Na2Cd(SO4)2 (C2/c): calculated and measured properties

Volume: calculated: r2SCAN 12.43 Å³/atom; r²SCAN+rVV10 12.13 Å³/atom | measured: 12.52 Å³/atom (294 K, diffraction)